| formula | symmetry | functional | theoretical electronic band gap [eV] | measured |
|---|---|---|---|---|
| Al1 Sb1 | - | r²SCANh | 1.9 | band gap = 1.6 eV (sphalerite, 298 K) |
| Al1 As1 Se1 Zn1 | R3m | G0W0 with spin-orbit coupling | 2.7 | - |
| Nb3 Se6 V1 | P6322 | DFT (r2SCAN) | 0.0 | - |
| Ca2 P3 Zn2 | C2/m | DD-RSH-CAM with spin-orbit coupling | 1.0 | - |
| low-pressure Mg3BN3 | - | hybrid DFT (HSE06) | 2.6 | - |
| B7 Cu1 Fe8 Li16 O32 | C2 | hybrid DFT (HSE06) | 2.1 | - |
| Be2Si2AsP3 | C2 | G0W0 with spin-orbit coupling | 1.9 | - |
| Ag1 Pb4 | Ccce | DFT (r2SCAN) | 0.0 | - |
| Hf1 Ir2 | I41/amd | DFT (r2SCAN) | 0.0 | - |
| Be1 Hg3 Mg8 S12 | P1 | r²SCANh | 3.0 | - |
| Ti3Rh2Cd3 | P-62m | DFT (r2SCAN) | 0.0 | - |
| Se1 Sn3 Zr5 | P63/mcm | DFT (r2SCAN) | 0.0 | - |
| Li1 O8 S2 Y1 | I-4 | hybrid DFT (HSE06) | 7.2 | - |
| O5 Si1 Sr3 | P4/ncc | hybrid DFT (HSE06) | 5.6 | - |
| Ba1 Cu1 Se2 | P21/c | HSEsol | 1.2 | - |
| As2 Ge1 Se4 | R-3m | HSE06+D3 | 0.7 | - |
| YNbGe | P4/nmm | DFT (r2SCAN) | 0.0 | - |
| AcMg3Zn2 | P6/mmm | DFT (r2SCAN) | 0.0 | - |
| Au1 Ga1 O2 | P63/mmc | DFT (r2SCAN) | 0.3 | - |
| CuHg2AlS4 | I-4 | hybrid DFT (HSE06) | 1.3 | - |
| As1 In1 Te1 Zn1 | Pca21 | DFT (r2SCAN) | 0.8 | - |
| Pt1 Sb2 Sr3 | Pnma | hybrid DFT (HSE06) | 0.4 | - |
| B1 Cu2 In1 S4 | I-4 | an optimally tuned hybrid with spin-orbit coupling | 2.6 | - |
| Cu1 S3 Ta1 | Pnma | an optimally tuned hybrid with spin-orbit coupling | 1.2 | band gap = 1.24 eV (photoluminescence) |
| B2 S4 Sr1 | P21/c | DFT (r2SCAN) | 3.1 | - |
| N1 Nb2 O5 Y1 | Pnma | hybrid DFT (HSE06) | 3.4 | - |
| Al1 C2 Hf1 Ta2 | P63/mmc | DFT (r2SCAN) | 0.0 | - |
| As2 Ba1 Zn2 | P-3m1 | hybrid DFT (HSE06) | 0.9 | As2 Ba1 Zn2 (tetragonal ThCr2Si2-type (beta), I4/mmm): band gap = 0.23 eV (ceramic, four-probe dc conductivity) |
| Ge6 Li3 O16 Zn3 | P21 | hybrid DFT (HSE06) | 0.0 | - |
| In1 S3 Si1 | P-31m | DD-r²SCANH with spin-orbit coupling | 2.5 | - |
| La4 O9 Ra3 | Cc | hybrid DFT (HSE06) | 5.1 | - |
| As1 In3 P2 | Cc | hybrid DFT (HSE06) | 1.0 | - |